DFT results

Compound & Space group & Case & Method & Remark & Result & measured \\
\hline
SnIrS4 (tin iridium sulfide) & Pnma & - & r2SCAN+rVV10 & - & formation energy -0.52 eV/atom & - \\
Fe3Ga5O12 (iron gallium oxide) & P-3m1 & - & hybrid DFT (HSE06) & - & calculated smallest direct band-gap energy Eg,dir 3.21 eV; ρ 5.67 g/cm³; energy above the convex hull of competing phases 102 meV atom⁻¹ & - \\
Sr2AlS3 & P2/c & - & DFT (r2SCAN) & - & formation energy -1.91 eV/atom & - \\
ZrY2GeTe6 & C2 & - & r2SCAN+rVV10 & - & ρ 5.58 g/cm³; energy above the convex hull of competing phases 63 meV atom⁻¹; cohesive energy (E_coh) 4.49 eV/atom & - \\
barium iodide & P42/mnm & - & hybrid DFT (HSE06) & - & calculated smallest direct band-gap energy Eg,dir 4.85 eV & - \\
InMg4PSe4 & Pmn21 & - & r2SCAN+rVV10 & - & ρ 4.34 g/cm³; energy above the convex hull of competing phases 34 meV atom⁻¹; cohesive energy (E_coh) 3.64 eV/atom & - \\
Ni3Pd13Te2 (nickel palladium telluride) & C2/m & - & DFT-PBEsol & - & ρ 11.42 g/cm³; energy above the convex hull of competing phases 53 meV atom⁻¹; electronic DOS g(EF) 1.20 per eV per atom & - \\
L10 PdCo & - & - & DFT (r2SCAN) & - & formation energy 0.06 eV/atom & - \\
AcCo2Ni3 intermetallic & Pmma & - & DFT (r2SCAN) & - & net magnetization 0.73 μB/atom & - \\
LaPd5 intermetallic & P6/mmm & - & DFT (r2SCAN) & - & formation energy -0.59 eV/atom & - \\
Mn2GeSe5 & P-3m1 & - & r2SCAN+rVV10 & - & ρ 5.12 g/cm³; energy above the convex hull of competing phases 94 meV atom⁻¹; cohesive energy (E_coh) 3.57 eV/atom; electronic DOS g(EF) 0.19 per eV per atom & - \\
Fe2(SeO3)3 & P1 & - & r2SCAN+U+rVV10 & - & maximum atomic magnetic moment μ_max 3.90 Bohr magnetons; saturation magnetic polarisation Js 0.00 T; magnetic energy difference ΔE = E_other − EFM (lowest-energy other order) -20.5 meV per magnetic atom & - \\
Ba2NiPdO5 (barium nickel palladium oxide) & C2/c & - & r2SCAN+U & - & atomic volume 15.5 Å³/atom & - \\
PoTeSe & P21/m & - & rev-vdW-DF2 & - & calculated electronic band gap 0.00 eV & - \\
AlTaO4 & I41/a & - & DFT (r2SCAN) & - & modulus of rigidity 83 GPa; modulus of elasticity 225 GPa & - \\
V4C3 (vanadium carbide) & R-3m & - & DFT (r2SCAN) & - & formation energy -0.58 eV/atom & - \\
MgVO2 (magnesium vanadium oxide) & Pmmn & - & r2SCAN+U & - & formation energy -2.59 eV/atom & - \\
Y2CdTi2S7 (yttrium cadmium titanium sulfide) & C2/m & - & DFT-PBEsol & - & modulus of rigidity 42 GPa; modulus of elasticity 110 GPa & - \\
LiGdHfO4 (lithium gadolinium hafnium oxide) & Pnma & - & DFT (r2SCAN) & - & formation energy -3.45 eV/atom & - \\
FeSrSi2O6 & P21/c & - & r2SCAN+U & - & atomic volume 11.8 Å³/atom & - \\
RuLaSiO5 & C2/c & - & DFT (r2SCAN) & - & formation energy -2.64 eV/atom & - \\
NbFe2Rh3 & P-4m2 & - & DFT (r2SCAN) & the magnetic order is undecided & maximum atomic magnetic moment μ_max 3.02 Bohr magnetons; saturation magnetic polarisation Js 0.83 T; magnitude of the spin polarization at the Fermi level 20 %; magnetic energy difference ΔE = E_other − EFM (lowest-energy other order) 0.0 meV per magnetic atom & - \\
CrV2O3F3 & Pmn21 & - & r2SCAN+U & - & calculated smallest direct band-gap energy Eg,dir 1.07 eV & - \\
ZnMn2S3 (zinc manganese sulfide) & Cmc21 & - & DFT (r2SCAN) & - & calculated electronic band gap 2.56 eV & - \\
CuPdO2 (copper palladium oxide) & Pmmm & - & r2SCAN+U & - & modulus of rigidity 26 GPa; modulus of elasticity 73 GPa & - \\
Sc2Rh intermetallic & P4/mmm & - & DFT (r2SCAN) & the magnetic order is undecided & maximum atomic magnetic moment μ_max 0.70 Bohr magnetons; saturation magnetic polarisation Js 0.20 T; magnitude of the spin polarization at the Fermi level 44 %; magnetic energy difference ΔE = E_other − EFM (lowest-energy other order) 0.7 meV per magnetic atom & - \\
FeRu6Sn14 & Im-3m & double counting: fixed, bands: r2scan, kelvin: 600 & r2SCAN+DMFT at 600 K with a fixed double counting, paramagnetic & - & DMFT gap in the paramagnetic phase 0.0 eV; ratio of the DMFT effective mass to the band mass 1.40; γ_DMFT per f.u. 28.0 mJ/(mol K²); maximum persistent local moment μ_loc (one Cartesian component, paramagnetic DMFT) 0.88 Bohr magnetons; largest equal-time local moment along one axis in DMFT 1.77 Bohr magnetons & - \\
CoSn & R-3m & - & DFT (r2SCAN) & - & calculated electronic band gap 0.00 eV & CoSn (P6/mmm): band gap 0 eV (metallic, no gap) \\
AgScIr2O6 (silver scandium iridium oxide) & P-1 & - & DFT (r2SCAN) & - & net magnetization 0.00 μB/atom & - \\
Ti2W3B6 & I41md & - & DFT (r2SCAN) & - & net magnetization 0.00 μB/atom & - \\
V3TaLa2Na2O12 & C2 & - & DFT (r2SCAN) & - & ρ 6.12 g/cm³; energy above the convex hull of competing phases 31 meV atom⁻¹; cohesive energy (E_coh) 6.29 eV/atom & - \\
BiAl3Te3 & R-3m & - & r2SCAN+rVV10 & - & bulk modulus B 21 GPa & - \\